tetragonal KBH4 (P42/nmc) by SCAN → lattice constant a 4.650 Å, lattice constant c 6.518 Å [observed: a = 4.684, c = 6.571 Å (diffraction)]
tetragonal CsPb2Br5 by r²SCAN+D4 → lattice constant a 8.491 Å, lattice constant c 15.263 Å [observed: a = 8.476, c = 15.197 Å (powder XRD)]
orthorhombic BaEr2ZnO5 (Pnma) by DFT-LDA → lattice constant a 12.026 Å, lattice constant b 5.573 Å, lattice constant c 6.881 Å [observed: a = 12.303, b = 5.697, c = 7.048 Å (diffraction, on the paper's own axes)]
cubic TiFe (Pm-3m) by PBE+D3 → lattice constant a 2.919 Å [observed: a = 2.976 Å]
rhombohedral B4C by r²SCAN+rVV10 → lattice constant a 5.628 Å, lattice constant c 12.067 Å [observed: a = 5.599, c = 12.075 Å (rhombohedral)]
L21 Cu2MnAl by r2SCAN meta-GGA → lattice constant a 5.912 Å [observed: a = 5.9 Å]
ThCr2Si2-type LaPd2As2 by HSEsol → lattice constant a 4.301 Å, lattice constant c 10.193 Å
filled skutterudite EuRu4Sb12 by HSE06 hybrid DFT → lattice constant a 9.284 Å [observed: a = 9.288 Å (single crystal, 296 K, single-crystal X-ray diffraction)]